Calculated properties

crystal; space group; case; experimental value; functional; remark; result
LaY; R3m; (11-20) surface, 5.5 Å film; -; DFT (PBE); -; work function φ 2.81 eV
scandium bismuth iron oxide (ScBiFe2O6); R3, rhombohedral; -; -; DFT (PBE); -; "lattice constant a 5.416 angstrom; c-axis lattice parameter 14.08 angstrom"
ordered Hf0.5Ti0.5Ge0.5Si0.5O4; Pm, monoclinic; -; -; DFT (r2SCAN); -; "harmonic mean of the directional hole effective masses 1.745 m0; ΔE_mix vs. Pm HfGe2SiO8 and Pm HfTi2SiO8 -2.054 meV per atom"
cesium platinum carbide (Cs2PtC2); P-3m1, trigonal; -; a = 5.63, c = 5.229 Å (diffraction); DFT (PBEsol); -; "lattice constant a 5.598 angstrom; c-axis lattice parameter 5.198 angstrom; mass density 5.707 g/cc; mean NN distance 2.214 angstrom; minimum interatomic distance 1.276 angstrom"
A-type La2O3; -; neutral native La interstitial (La_i), supercell size: 30 atoms; -; PBE0; doubtful; "total magnetization of the cell 0.000 μB; largest local spin magnetic moment μ_spin 0.000 μB"
indium gallium magnesium oxide (InGaMgO4); R3m, rhombohedral; neutral vacant Mg site (Va_Mg), supercell size: 28 atoms; -; DFT (r2SCAN); -; "total magnetization of the cell 2 μB; largest local spin magnetic moment μ_spin 0.482 μB"
B2 VFe; -; -; ordered moment 0.9 μB (for Fe, ordered alloy, sublattice average, slight atomic disorder, neutron diffraction); DFT (r2SCAN); doubtful; "electronic density of states near the Fermi level (within about 0.2 eV) 0.854 states/eV per atom; mean Fermi velocity ⟨vF⟩ 3.792 10⁵ m/s; electron spin polarization in an energy window around EF 50.98 %; largest local spin magnetic moment μ_spin 1.910 μB"
MgO; F-43m; -; MgO (rocksalt, Fm-3m): band gap 7.5 eV (direct); PBE0; -; theoretical band gap 5.92 eV